First-principles data

- post-perovskite CaIrO3, (110) surface plane, 9.0 Å thick film: PBEsol (remark: doubtful) net spin moment 0.0 μB per atom
- CeCo2Ge2 (I4/mmm, No. 139): PBEsol (remark: doubtful) net spin moment 0.1 μB per atom
- FeNbTa4 (C2/m, No. 12): PBEsol net spin moment 0.0 μB per atom
- L10 FeNi (P4/mmm, No. 123), (110) surface plane, 5.2 Å thick film: r2SCAN net spin moment 1.9 μB per atom
- Co6FeGa5 (Cmmm, No. 65), (010) surface plane, 6.0 Å thick film: HSE06 (remark: doubtful: the cells may be in different spin or electronic states, so their differences needn't come from the stated change) net spin moment 1.0 μB per atom
- FeGa4Rh5 (P4/mmm, No. 123), (110) surface plane, 4.2 Å thick film: AM05 net spin moment 0.4 μB per atom
- Al3Co2Ru (P4/mmm, No. 123), (110) surface plane, 4.1 Å thick film: PBEsol (remark: doubtful) net spin moment 0.2 μB per atom
- IrNi5 (P-62m, No. 189), (10-10) surface plane, 15.0 Å thick film: r2SCAN net spin moment 0.8 μB per atom
- Mn2Sn3O8 (C2/m), (110) surface, 10.5 Å film: r2SCAN net spin moment 0.8 μB per atom
- Nb3Pd, (010) film, about 9 Å thick ({110} on the underlying cubic axes), with V for the outermost Nb: PBEsol (remark: doubtful) net spin moment 0.2 μB per atom
- Co2MgV (P4/mmm, No. 123), (110) surface plane, 8.1 Å thick film: r2SCAN (remark: doubtful) net spin moment 0.2 μB per atom
- Al4Mn (I4/m, No. 87), (110) surface plane, 8.8 Å thick film: WC net spin moment 0.4 μB per atom
- Co4NiPt3 (Immm, No. 71), (010) surface plane, 3.7 Å thick film: HSE06 net spin moment 1.4 μB per atom
- VCo (Pm-3m): r2SCAN net spin moment 1.0 μB per atom
- CoFePd2 (I4/mmm, No. 139), (100) surface plane, 5.6 Å thick film: r2SCAN net spin moment 1.5 μB per atom
- AlCo5 (P-62m, No. 189): PBEsol net spin moment 1.1 μB per atom
- Co2CrFe (I-4m2, No. 119), (100) surface plane, 3.5 Å thick film: HSEsol net spin moment 2.8 μB per atom
- FeIr3Ru, (001) slab, ca. 10 Å thick, in the ordered crystal's own setting, outermost Ir sites occupied by Pd: BEEF-vdW net spin moment 0.4 μB per atom
- Co5MoRhW (Amm2, No. 38): WC net spin moment 0.2 μB per atom
- MnFeAl2 (Cmcm): r2SCAN net spin moment 0.7 μB per atom; vs measured: MnFeAl2 (alloy, Pm-3m): saturation moment per atom = 0.4725 μB (5 K, vibrating sample magnetometry)
- MnNiSe4 (C2/m, No. 12): HSE06 (remark: doubtful) net spin moment 0.4 μB per atom
- BCo2Fe (Pnma, No. 62): r2SCAN net spin moment 1.4 μB per atom
- NNi8 (Fm-3m, No. 225), (111) surface plane, 16.4 Å thick film: HISS net spin moment 0.7 μB per atom
- Co4Pt5Zn (P4/mmm, No. 123), (110) surface plane, 7.6 Å thick film: WC net spin moment 1.0 μB per atom